[r2SCAN+U] NaCuMn2O6 (space group R3, No. 146): formation energy per atom = -1.63 eV per atom
[r2SCAN] Sr2LuRuO6 (space group P21/c, No. 14): average volume per atom = 13.3 A^3/atom; vs observed: volume = 13.36 Å³/atom (diffraction)
[r2SCAN] RuIrAs3S (space group P-1, No. 2): average volume per atom = 17.0 A^3/atom
[r2SCAN] lithium hexafluorosilicate (space group P-31m, No. 162): ε∞ (r2SCAN) = 2.00
[r2SCAN+U] K2NiF4-type Sr2FeO4 (remark: the magnetic order is undecided): max. atomic moment = 3.48 μB, net magnetization = 0.50 T, Fermi-level spin polarization magnitude = 100 %, E(lowest non-FM order) − E(FM) = 4 meV per magnetic atom; vs observed: ordered moment = 3.5 μB (for Fe, the largest in a cycloid that falls to 1.9 μB, at 1.8 K, by neutron diffraction, on a powder)
[r2SCAN with independent particles and HSE06's gap, at 589 nm] LiAlSeBr2 (space group Cc), gap: HSE06, wavelength: 589, thickness: 500: sub-direct-gap refractive index n(589 nm) = 1.94, birefringence at 589 nm (if below the direct band gap) = 0.081
[PBE] hafnium tetraboride (space group P4/mbm, No. 127): average volume per atom = 9.3 A^3/atom
[r2SCAN] Ba2BiInO6 (space group Fm-3m, No. 225): formation energy per atom = -2.14 eV per atom